Simulation summary

Calculations on Ni2Ge (space group Pnma) with PET-OMat-S (machine-learned potential) yield an atomic volume of 11.9 Å^3/atom. With PBE, we obtain for monoclinic ScIn$_{2}$AlO$_{6}$ (space group No. 8) (-0.5% axial strain in the [100] direction) an atomic volume of 13.1 Å^3/atom. With EAM (force field), we obtain for L12 FeNi3 (space group Pm-3m) (-2% biaxial strain in the (001) plane) an atomic volume of 10.2 Å^3/atom. As measured, unstrained FeNi3 (Pm-3m) has a volume of 11.14 Å³/atom (diffraction). Calculations on tetragonal chalcocite (dicopper sulfide) with PET-OMat-S (machine-learned potential) yield an atomic volume of 14.8 Å^3/atom. When it is measured, the volume is 15.02 Å³/atom (diffraction). With LAK, we obtain for orthorhombic carborundum (space group No. 51) an atomic volume of 10.6 Å^3/atom. Measurements on SiC (R3m) find a volume of 10.33 Å³/atom (diffraction). Calculations on trigonal InBSb$_{2}$ (space group No. 156) (+1.6% (11$\bar{2}$0) biaxial strain) with MACE-MPA-0 (machine-learned potential) yield an atomic volume of 26.5 Å^3/atom. Calculations on hexagonal NbGa$_{2}$ (space group No. 180) with PET-MAD-S 1.6 (machine-learned potential) yield an atomic volume of 16.5 Å^3/atom. Calculations on trigonal GaAl$_{2}$P$_{3}$ (space group No. 156) with GFN1-xTB (tight binding) yield an atomic volume of 21.8 Å^3/atom. With PET-OMat-S (machine-learned potential), we obtain for orthorhombic ordered PtGe$_{0.5}$Si$_{0.5}$ (space group No. 31) (+0.5% (010) biaxial strain) an atomic volume of 16.1 Å^3/atom. With r²SCAN, we obtain for monoclinic Ga$_{2}$AlInSe$_{6}$ (space group No. 8) an atomic volume of 25.0 Å^3/atom. Calculations on monoclinic Li$_{2}$Au$_{3}$F$_{6}$ (space group No. 12) with PBE yield an atomic volume of 14.8 Å^3/atom. Calculations on tetragonal Ti$_{2}$Ta$_{2}$NbIr$_{5}$ (space group No. 123) with SevenNet-0 (machine-learned potential) yield an atomic volume of 15.8 Å^3/atom. With r2SCAN+SOC, we obtain for tetragonal MoW$_{2}$N$_{3}$ (space group No. 139) an atomic volume of 10.3 Å^3/atom. With PET-OMat-S+D3(BJ) (machine-learned potential), we obtain for monoclinic scandium orthoaluminate (space group No. 12) (-2.25% axial strain in the [100] direction) an atomic volume of 11.2 Å^3/atom. Experiment gives unstrained ScAlO3 (Pnma) a volume of 9.30 Å³/atom (diffraction). Calculations on orthorhombic RhCuAl (space group No. 74) (under 12 GPa pressure) with PET-OMat-S (machine-learned potential) yield an atomic volume of 13.3 Å^3/atom. Calculations on tetragonal W$_{2}$CoAl$_{5}$ (space group No. 123) with MACE-MPA-0 (machine-learned potential) yield an atomic volume of 14.2 Å^3/atom.